formula  symmetry  case  theory  remark  result  experiment
NaAlSe₂  I4̄2d  -  GW (G₀W₀@HSE06)  -  calculated energy gap 4.49 eV  -
Al₂TaNbO₈  P2  -  MACE-MPA-0+D3(BJ) (machine-learned potential)  -  enthalpy of formation -3.04 eV atom⁻¹  -
BaCoO₂  Cmme  +1.5% biaxial strain in the (010) plane  HSE06  -  net spin moment 0.00 μ_B/atom  -
C₁₆H₂₂Br₆F₂N₂Sn  P1̄  -  optB88-vdW  doubtful: the cell isn't fully relaxed  volume per atom 12.3 Å³ per atom  volume 12.91 Å³/atom (296 K, diffraction)
Au₂N₂C₂SO  Pm  on the lattice of Ag2N2C2SO  r2SCAN+D3(BJ)  -  calculated energy gap 1.93 eV  -
NbAu  Pnma  -  PET-OMat-S (machine-learned potential)  -  enthalpy of formation -0.05 eV atom⁻¹  -
Mg₂La₂Sb₂N  I4/mmm  -  PBEsol  -  elastic constant C33 142.9 GPa; elastic constant C44 24.91 GPa; isotropic Poisson ratio (VRH) 0.248; longitudinal wave velocity of the polycrystalline aggregate 4.486 km/s; vt (polycrystal) 2.597 km/s; ΘD (elastic) 300.0 K  -
Hf2ReCo3  P63/mmc  -  PBEsol+DMFT  -  largest persistent d-electron local moment in the paramagnet 0.175 Bohr magnetons; maximum equal-time d-shell moment 1.484 Bohr magnetons; mass enhancement m*/m 1.277  -
β-MoGe₂  -  +1.6% uniaxial strain along [110], other dimensions held  LDA (VWN)  -  N(E) within ~0.2 eV of EF 0.248 states/eV per atom; average vF 3.773 10⁵ m/s  -
Ga₂Al₄N₃P₃  P3m1  -  vdW-DF  -  calculated energy gap 0.00 eV  -
Ge3SSe3Te2  P3m1  -2.4% biaxial strain in the (0001) plane  r2SCAN+D3(BJ)  -  N(E) within ~0.2 eV of EF 0.486 states/eV per atom; avg. in-plane stress (+ = tension) -3.035 GPa  -
Os₂Sb₂TeS  P1̄  -  LAK  -  calculated minimum direct band gap 1.113 eV  -
C₂H₆Hg  P2₁/c  at 0.5 GPa  HSE06+D3  doubtful  directionally averaged hole effective mass (harmonic mean) 2.037 m_e  -
InGa₃N₃Sb  Cm  -  AM05  -  calculated energy gap 0.00 eV  -
HfV₃  P4/nmm  -  SevenNet-l3i5 (machine-learned potential)  -  enthalpy of formation 0.04 eV atom⁻¹  -
Cd₄Hf₃SnO₁₂  P1̄  +3% uniaxial strain along [001]  PET-OMat-S (machine-learned potential)  -  energy difference ΔE with respect to the unstrained lattice 7.785 meV atom⁻¹; tension-positive uniaxial stress 6.389 GPa  -
MgMnCoPt  P4̄2m  -  PBEsol  -  volume per atom 13.3 Å³ per atom  -
Cd₂Zn₃S₃Se₂  R3m  +2.4% uniaxial strain along [0001]  PBE0  -  calculated minimum direct band gap 2.819 eV  -
MnCu₄Hg₅  P4/mmm  +2.4% biaxial strain in the (001) plane, other dimensions held  OFR2  -  N(E) within ~0.2 eV of EF 0.331 states/eV per atom; degree of spin polarisation around EF -14.27 %; largest single-site spin moment (m_max) 4.061 Bohr magnetons  -
C6H2Cl4  P21/c  -  PET-MAD-S 1.6+D3(BJ) (machine-learned potential)  doubtful: it relaxed to a cell whose proportions differ from the given one's by over 8%  enthalpy of formation -0.14 eV atom⁻¹  -
TiCu₂Al  P4/mmm  -  HSE06  -  net spin moment 0.26 μ_B/atom  -
WC-type RuB  -  at 1.5 GPa  LDA  -  calculated energy gap 0.00 eV  -
C₆H₁₈Si₂Se  C2/c  -  PBEsol+D3(BJ)  -  effective mass of electrons 0.52 m_e  -
Ca₂In  Cmcm  -  r2SCAN  -  structural energy difference relative to the P6̄2m form 96.66 meV atom⁻¹  -